DFT results

r2SCAN+rVV10 predicts that BaAu$_2$F$_{12}$ (No. 1) has an average Bader volume per Ba atom of 23.0 Å³, an average Bader volume per Au atom of 11.3 Å³ and an average Bader volume per F atom of 14.1 Å³.
r2SCAN+rVV10 predicts that C$_{12}$H$_{24}$Cl$_2$CuMn$_2$N$_4$O$_8$ (No. 2) has a volume magnetization μ$_{0M}$ of 0.023 T.
DFT (r2SCAN) predicts that W2MnFe3 (P63/mmc) has a V$_{zz}$ at the W nucleus of -6.49 ×10²¹ V/m², an asymmetry parameter of the electric field gradient at W of 0.00, a V$_{zz}$ at the Mn nucleus of -1.54 ×10²¹ V/m², an asymmetry parameter of the electric field gradient at Mn of 0.00, a Mn quadrupolar coupling magnitude of 12.3 MHz and a position of the highest-frequency peak in the manganese NQR spectrum of 3.69 MHz.
DFT (r2SCAN) predicts that CeAsSe (No. 62) has a cell volume per atom of 25.0 Å^3/atom. As measured, it has a volume of 24.82 Å³/atom (295 K, diffraction).
DFT (r2SCAN) predicts that V$_7$W$_2$Mo$_2$ (No. 12) has a V 3d PDOS at E$_F$ (states/eV/V atom) of 1.07, a W 5d PDOS at E$_F$ (states/eV/W atom) of 0.42 and a Mo 4d PDOS at E$_F$ (states/eV/Mo atom) of 0.42.
DFT (r2SCAN) predicts that RbSnIO6 (P6322) has an average Bader volume per Rb atom of 27.3 Å³, an average Bader volume per Sn atom of 10.4 Å³, an average Bader volume per I atom of 8.7 Å³ and an average Bader volume per O atom of 16.4 Å³.
DFT (r2SCAN) gives La$_2$Rh$_3$AuSb$_4$ (No. 115) an unscreened plasma energy of the conduction electrons of 3.84 eV, a smallest eigenvalue of the unscreened plasma frequency tensor of 2.54 eV, an energy of the lowest plasmon mode of 14.82 eV, a fraction of incident sunlight absorbed by an opaque specimen of 48 %, a luminous transmittance T$_{lum}$ for a 10 nm thin film of 32 % and a spectral width of the hyperbolic regime of 0.00 eV.
DFT (r2SCAN) gives Lu$_3$Os (No. 62) a resistivity–mean free path product along the worst axis of 40.2 ×10⁻¹⁶ Ω m².